First-principles data

Al7Ba2Ge (P-4m2, #115); r2SCAN; mean atomic volume: 23.6 Å3/atom
InHgCsF6 (P312, #149); PET-MAD-S 1.6 (machine-learned potential); mean atomic volume: 21.5 Å3/atom
Ca3Sn2O7 (Cmmm); r2SCAN; mean atomic volume: 13.6 Å3/atom
GaInAsP (P-4m2, #115), +0.75% axial strain in the [001] direction; r2SCAN; mean atomic volume: 24.2 Å3/atom
GaPt2Lu2 (C2/m, #12); r2SCAN+SOC; mean atomic volume: 19.6 Å3/atom
Zr2HfGeC4 (P3m1, #156); r2SCAN; mean atomic volume: 15.3 Å3/atom
alpha-SnS (Pnma), +1.2% biaxial strain in the (010) plane; PBEsol (remark: doubtful: it relaxed to a cell whose proportions differ from the given one's by over 8%); mean atomic volume: 23.8 Å3/atom [expt.: unstrained SnS (Pnma): volume 24.31 Å³/atom (diffraction)]
IrCo2Al3 (P4/mmm); SevenNet-l3i5 (machine-learned potential); mean atomic volume: 12.3 Å3/atom